formula  space group  system  theory  volume [Å³/atom]  expt.
AlScCs2C4O12  P-1  -  PBEsol  13.8  -
SnMoV2  Ama2  -1.5% biaxial strain parallel to (010)  PET-OMat-S (machine-learned potential)  15.5  -
zirconium molybdate (ZrMo2O8)  C2/m  uniaxially strained by -1.6% along [001]  PET-MAD-S 1.6+D3(BJ) (machine-learned potential)  14.4  unstrained ZrMo2O8 (C2/c): volume = 13.00 Å³/atom (diffraction)
Au3V  P63/mmc  -  SevenNet-0 (machine-learned potential)  17.3  -
Sn2Y  Cmcm  -  PBEsol  25.3  -
Be3Hg2Se3Te2  Cm  uniaxially strained by -2% along [010]  SevenNet-0 (machine-learned potential)  23.9  -
CrRb2Cl2Br2  I4/mmm  -  PBEsol  29.3  -
PtIrTi6  Pm-3  -  r2SCAN  15.8  -
NiAuSn2  P21/m  -  r2SCAN  19.1  -
Ga4AlLi3La2  P-4m2  -  PBEsol  19.6  -
Ba2YNbO6  Fm-3m  +0.8% biaxial strain in the (001) plane  PBEsol  15.0  unstrained Ba2YNbO6 (Fm-3m): volume = 14.99 Å³/atom (diffraction)
Al6CuNiIr2  Amm2  at p = 5 GPa  r2SCAN  13.2  -
Ga2Hf5C3  R-3m  -  PBEsol  15.2  -
Co2Pt3Mo3  Pmm2  -  PBEsol  14.0  -
Nb2BaCu2O7  I4/mmm  -  r2SCAN  12.9  -
CuCsAs  C2/m  -1% biaxial strain parallel to (100)  HSE06  31.7  -
C2N2O6Se2  C2/c  -  r2SCAN+D3(BJ)  13.8  -
PtCaP  Pmc21  -  PBEsol  19.3  -
In5Zr4Zn  P4/mmm  -  PBEsol  20.9  -
In6N3PAs2  P3m1  -  PBEsol  20.8  -
TiCsSe2  C2/c  -3% biaxial strain parallel to (100)  HSE06  35.2  -
GaNa2H5  P4/mmm  -  HSE06  12.3  -
UFe3B2  P6/mmm  -  PBEsol  10.3  volume = 11.04 Å³/atom (diffraction)
InRhTa4  I422  -  PBEsol  17.8  -
Cr10W  C2/m  +0.5% biaxial strain parallel to (010)  r2SCAN  11.9  -
2H-NbS2  P63/mmc  -0.75% uniaxial strain along [1-100]  LDA  17.5  -
Hf6CoSe2  P-62m  +2.4% uniaxial strain along [1-100]  rVV10  19.4  -
LiScO2  R-3m  -  HSE06  12.4  -
BaSi2  P4332  at 1.5 GPa  PET-OMat-S (machine-learned potential)  25.1  BaSi2 (P-3m1) at ambient pressure: volume = 25.20 Å³/atom (diffraction)
AuCu5Mg8Ge2  C2/m  at p = 8 GPa  r2SCAN  14.8  -
PbSn2MgTe4  Pmm2  -  r2SCAN  31.7  -
ordered AlAs0.75Sb0.25  R3m  uniaxially strained by -2% along [0001]  PET-OMat-S (machine-learned potential)  24.8  -